Simulation summary

L12 PdCu3 (Pm-3m, #221), (001) plane strained biaxially by -0.8% by WC (remark: doubtful) -> average Fermi velocity 6.968 10⁵ m/s
InBSb2 (P-4m2, #115) by PET-OMAD-S (machine-learned potential) -> Voigt–Reuss–Hill shear modulus 26.99 GPa, E_VRH 70.70 GPa, C11 84.01 GPa, C12 42.08 GPa, C13 51.91 GPa, C33 105.1 GPa
half-Heusler MgPtSb (F-43m) by PBEsol -> incompressibility 102 GPa
zinc blende aluminum monophosphide, external pressure of 6 GPa by WC -> electron effective mass 0.30 mₑ
antifluorite dimagnesium silicide, (001) plane strained biaxially by -2.25% by PBEsol+D3(BJ) -> lowest optical-branch frequency at the BZ center (negative for an imaginary mode) 284.5 1/cm
face-centered cubic elemental lithium by PET-OMAD-S (machine-learned potential) -> volume per atom 20.2 Å³ per atom [lab value: volume = 21.35 Å³/atom (diffraction)]
In2GaP3 (I-4m2, #119) by PBE -> direction-averaged hole mass m_h (harmonic mean) 0.127 mₑ
CaTa2O6 (P-31m) by WC (remark: doubtful: it includes the strain energy of another functional's geometry) -> ΔE_f -3.02 eV per atom
purple plague (gold dialuminide) by r2SCAN -> ρ(300 K) 6.0 μΩ cm [lab value: resistivity = 7.9 μΩ cm (face-centred cubic)]
scheelite calcium wolframate by PBEsol -> Voigt–Reuss–Hill shear modulus 28.71 GPa, E_VRH 77.07 GPa, C11 142.8 GPa, C12 70.66 GPa, C13 45.88 GPa [lab value: shear modulus = 37.41 GPa (tetragonal, 293 K, Hill average of single-crystal elastic constants), Young's modulus = 96 GPa, C11 = 143 GPa (single crystal, 293 K), C12 = 55.4 GPa (single crystal, 293 K), C13 = 56.2 GPa (at 300 K)]
AlB2-type ZrB2 (P6/mmm), at 7.5 GPa by PET-OMAD-S (machine-learned potential) -> Voigt–Reuss–Hill shear modulus 217.9 GPa, E_VRH 503.1 GPa, C11 550.1 GPa, C12 50.53 GPa, C13 148.6 GPa, C33 392.7 GPa [lab value: ZrB2 (P6/mmm) at ambient pressure: shear modulus = 221 GPa, Young's modulus = 450 GPa (ceramic), C11 = 567.8 GPa (single crystal, 300 K), C12 = 56.9 GPa (single crystal, 300 K); ZrB2 (hexagonal, P6/mmm) at ambient pressure: C13 = 121 GPa, C33 = 436 GPa]
perovskite potassium metatantalate, uniaxially strained by -4.5% along [001] by HSE06@PBE -> calculated E_g 3.89 eV [lab value: KTaO3 (Pm-3m): band gap = 3.5 eV (n-type)]
GaAl2P3 (I-4m2, #119), in the unit cell of GaAl2As3 by LDA -> calculated E_g 1.56 eV
niccolite (nickel monoarsenide) by revPBE -> volume per atom 15.1 Å³ per atom [lab value: volume = 14.07 Å³/atom (diffraction)]
hexagonal cadmium(II) selenide, (0001) plane strained biaxially by -1% by Stillinger-Weber (force field) -> volume per atom 27.3 Å³ per atom [lab value: unstrained CdSe (P63mc): volume = 28.05 Å³/atom (diffraction)]
lithium osmate (R3c, #161), in the unit cell of LiNbO3 by PBEsol -> average DOS within approximately ±0.2 eV of the Fermi level 0.636 states/eV per atom